Calculated properties

We ran r2SCAN+rVV10 on GeSb2Te4 (GST124) (R3m) and found that its cell volume per atom is 31.6 Å3/atom.
When Rh3Pt5 (I-4m2) is calculated with DFT-PBEsol, the cell volume per atom is 14.4 Å3/atom.
We ran PET-OMat-S (machine-learned potential) on Pd3CoPtNi7 (Pmm2) and found that its cell volume per atom is 12.5 Å3/atom.
When Y5ScNi2Zn4 (C2/m) ((001) biaxial strain, ε = +1%) is calculated with PET-OMAD-S (machine-learned potential), the cell volume per atom is 20.3 Å3/atom.
When Fe5Sn2Si (Cmmm) (-1.5% uniaxial deformation along [010]) is calculated with PET-OMat-S (machine-learned potential) (remark: not the ground state), the cell volume per atom is 13.3 Å3/atom.
When MgHf4TiNi6 (Imm2) ((001) biaxial strain, ε = +1%) is calculated with CHGNet 0.3.0 (machine-learned potential), the cell volume per atom is 15.5 Å3/atom.
When Ti2PtCuAl2 (P-6m2) (-0.8% uniaxial deformation along [1-100]) is calculated with EAM (force field), the cell volume per atom is 15.9 Å3/atom.
We ran DFT-r2SCAN on Ni3AuO (Pm-3m) and found that its cell volume per atom is 11.3 Å3/atom.
We ran r2SCAN+rVV10 on Ni3In2Sn3 (R-3m) and found that its cell volume per atom is 18.7 Å3/atom.
We ran DFT-r2SCAN on ZrCd2 (I41/amd) and found that its cell volume per atom is 21.3 Å3/atom.
When AgCu5Sn2 (Pmm2) is calculated with DFT-r2SCAN, the cell volume per atom is 14.9 Å3/atom.
When Ca2Rh3Pt (R-3m) (pressure: 2.5 GPa) is calculated with CHGNet 0.3.0 (machine-learned potential), the cell volume per atom is 18.2 Å3/atom.
When BaNbS3 (Pm-3m) ((001) biaxial strain, ε = +0.5%) is calculated with DFT-PBEsol, the cell volume per atom is 22.6 Å3/atom.
When CsK2MnO4 (I-42m) is calculated with DFT-r2SCAN, the cell volume per atom is 19.8 Å3/atom.
When coesite (SiO2) (C2/c) (+1.6% biaxial strain in the (010) plane) is calculated with DFT-PBEsol, the cell volume per atom is 11.9 Å3/atom. As measured, unstrained SiO2 (C2/c) has a volume of 11.39 Å³/atom (diffraction).
We ran rev-vdW-DF2 on AuNCO (Cmcm) (pressure: 8 GPa) and found that its cell volume per atom is 12.6 Å3/atom.
We ran SevenNet-l3i5 (machine-learned potential) on NaLi2Rh3S6 (R-3) and found that its cell volume per atom is 16.8 Å3/atom.
We ran DFT-HSE06 on ZnPb3Se2Te2 (R3m) and found that its cell volume per atom is 30.2 Å3/atom.
We ran DFT-PBEsol on Sc2Rh4TlAl (P4/mmm) and found that its cell volume per atom is 15.5 Å3/atom.
We ran DFT (LDA) on Ti4PbSiC2 (P-6m2) and found that its cell volume per atom is 13.5 Å3/atom.
We ran DFT-r2SCAN on BaNiO2 (P3121) and found that its cell volume per atom is 16.4 Å3/atom. In the lab, BaNiO2 (Cmcm) shows a volume of 15.66 Å³/atom (diffraction).
We ran DFT-r2SCAN on SrPbHf2O6 (Imm2) ((100) biaxial strain, ε = +1.5%) and found that its cell volume per atom is 14.0 Å3/atom.
We ran DFT-r2SCAN on MgHg2ZnSe4 (R3m) and found that its cell volume per atom is 27.0 Å3/atom.
When Hf2AlN (R3m) is calculated with DFT-PBEsol, the cell volume per atom is 15.4 Å3/atom.